Computed values

| formula | symmetry | experiment | method | cell volume per atom [Å^3/atom] |
|---|---|---|---|---|
| ZrTi2O6 | Cm | - | r2SCAN | 11.6 |
| Si2GeSn | Pmm2 | - | rev-vdW-DF2 | 24.5 |
| MoNi3 | P63/mmc | MoNi3 (Pmmn): volume = 11.90 Å³/atom (diffraction) | HSEsol | 11.2 |
| HfVS2Se2 | P2/m | - | r²SCAN+D3(BJ) | 21.4 |
| Ca2LaTaO6 | R-3 | - | r2SCAN | 14.5 |
| V6WPt | I4/mmm | - | r2SCAN | 13.6 |
| Ba3GaO | Pm-3m | - | HSE06 | 32.2 |
| LuInV2O8 | I-4 | - | BEEF-vdW | 11.7 |